{"formula": "Ti2GeSi", "sg": "P4/mmm", "xc": "LDA", "computed band gap [eV]": 0.00}
{"formula": "Rb2Sn2O5", "sg": "P4/mmm", "case": "-2.4% [100] uniaxial strain", "xc": "PBE", "computed band gap [eV]": 0.00}
{"formula": "NiCu3", "sg": "Pmm2", "xc": "WC", "remark": "doubtful", "mean Fermi velocity [10⁵ m/s]": 4.405}
{"formula": "silver gallium ditelluride", "sg": "I-42d", "xc": "r²SCAN", "remark": "without LO-TO splitting", "highest zone-center phonon frequency [cm⁻¹]": 201}
{"formula": "Fe3Co2Ni", "sg": "Cmmm", "case": "+1.5% biaxial strain in the (010) plane", "xc": "PBE", "remark": "doubtful", "energy relative to the unstrained cell [meV/atom]": 4.371}
{"formula": "antiperovskite Cr3GaN", "sg": "Pm-3m", "case": "-1% biaxial strain in the (001) plane", "xc": "LDA", "density of states within about 0.2 eV of the Fermi level [states/eV per atom]": 0.960}
{"formula": "tetragonal strontium titanium oxide", "sg": "I4/mcm", "case": "(001)-plane biaxial strain: +0.75%", "xc": "PBEsol", "remark": "without LO-TO splitting", "highest zone-center phonon frequency [cm⁻¹]": 813, "experiment": "unstrained SrTiO3 (cubic perovskite, Pm-3m): highest zone-centre phonon = 546.1 cm⁻¹ (single crystal, 300 K, FTIR reflectivity)"}
{"formula": "GeSi5N8", "sg": "Pm", "case": "+1.5% [010] uniaxial strain", "xc": "HSE06@PBE", "computed band gap [eV]": 5.20}
{"formula": "ScNbSi4", "sg": "F222", "xc": "PET-OMAD-S (machine-learned potential)", "volume [Å³ per atom]": 15.1}
{"formula": "MoHf3N4", "sg": "R-3m", "case": "under 1.5 GPa", "xc": "r²SCAN", "volume [Å³ per atom]": 11.2}
{"formula": "LaYIn2O6", "sg": "P3m1", "case": "under 6 GPa", "xc": "r²SCAN", "computed smallest direct gap [eV]": 2.304}
{"formula": "barium metaantimonate", "sg": "P-31m", "case": "(11-20)-plane biaxial strain: -3.6%", "xc": "PBEsol", "lattice constant a [Å]": 5.232, "lattice constant c [Å]": 5.543, "density [g/cm³]": 5.841, "mean distance to the nearest neighbour [Å]": 2.063, "shortest distance from Ba to its first shell of neighbours [Å]": 2.623, "longest distance from Ba to its first shell of neighbours [Å]": 2.634, "experiment": "unstrained BaSb2O6 (PbSb2O6 type, P-31m): a = 5.3, c = 5.75 Å"}